* Ti$_4$B$_2$SnPb (No. 10): DFT-r2SCAN heat of formation -0.49 eV atom⁻¹
* CsO3I (R3m): AM05 theoretical minimum direct band gap 3.120 eV [experiment: band gap 4.2 eV (powder)]
* Ru6PtPd (Fm-3m), on the lattice of Fe6PtPd: PBEsol+DMFT max. long-lived d moment (PM state) 0.134 μB, largest instantaneous d-electron local moment 1.557 μB, mass enhancement factor 1.193
* SrRuTeO$_6$ (No. 149), biaxially strained by -0.75% in the (0001) plane: mTASK largest single-site spin moment (m$_{max}$) 1.617 μB
* Li$_3$Hg$_2$In$_3$Se$_8$ (No. 81): SCAN electron band mass 0.15 m_0
* Fe$_3$CoPt$_4$ (No. 12): DFT-r2SCAN (remark: doubtful: it includes the strain energy of another functional's geometry) heat of formation -0.31 eV atom⁻¹
* C$_4$H$_{10}$N$_2$O$_4$ (No. 19), under 8 GPa: r2SCAN+D3(BJ) theoretical minimum direct band gap 5.400 eV [experiment: C4H10N2O4 (P212121) at ambient pressure: optical gap 5.1 eV (single crystal, UV-vis absorbance and diffuse reflectance edge)]
* CrRuTe (No. 63), under 4 GPa: PBEsol+DMFT max. long-lived d moment (PM state) 0.571 μB, largest instantaneous d-electron local moment 2.116 μB, mass enhancement factor 1.361
* orthorhombic BaSi$_2$, biaxially strained by +0.75% in the (010) plane: B1WC theoretical band gap 1.57 eV [experiment: unstrained BaSi2 (orthorhombic, BaSi2 type, Pnma): band gap 1.3 eV (300 K, indirect; one of two listed values)]
* Tl$_2$HCl (No. 123): OFR2 hole eff. mass (directional harmonic avg.) 0.331 m_0
* Ag2Te2Se (C2/m): HSE03 DOS within ~0.2 eV of E$_F$ 0.428 states/eV per atom
* Mg$_3$Al$_2$P$_4$ (No. 15), under 1.5 GPa: DFT-r2SCAN volume 19.3 Å³ per atom
* L10 FeNi (No. 123), under 4 GPa: DFT-PBEsol minimum optical phonon frequency ω$_{min}$ at the Γ point (imaginary modes negative) 219.1 cm⁻¹
* V$_4$W$_3$ (No. 139): PET-OMat-S (machine-learned potential) heat of formation -0.05 eV atom⁻¹
* Ga6NP4As (P3m1), at 7.5 GPa: DFT-r2SCAN theoretical band gap 0.00 eV
* Sr2AgO2Br (R-3m): SOGGA electron band mass 0.54 m_0
* Mg$_2$PtPd$_3$ (No. 65), biaxially strained by +2.25% in the (001) plane: DFT-HSE06 volume 15.6 Å³ per atom
* IrRhNi4Al6 (I4mm): optB88-vdW theoretical band gap 0.00 eV
* WSeS (C2/m): HSE06+D3 energy relative to the C2/m ordering with 65% unlike pairs 11.33 meV per atom
* CdSe (Fm-3m): MS-B86bl mean Fermi velocity ⟨v$_F$⟩ 3.562 10⁵ m/s
* Ta6V2Pd (Immm), +0.5% uniaxial strain along [010]: SevenNet-0 (machine-learned potential) (remark: doubtful: it relaxed to a cell whose proportions differ from the given one's by over 8%) volume 17.1 Å³ per atom
* PdSn$_4$ (No. 68), under uniaxial strain of +3% in the [100] direction: MS1 theoretical band gap 0.00 eV
* Hf$_2$RuNiBi$_2$ (No. 122): DFT-PBEsol heat of formation -0.39 eV atom⁻¹
* LuInCl$_6$ (No. 12): HSE06+BSE (remark: doubtful) lowest direct exciton binding energy 1.280 eV, optical gap (lowest bright exciton) 4.216 eV, n(589 nm) with excitonic effects 1.898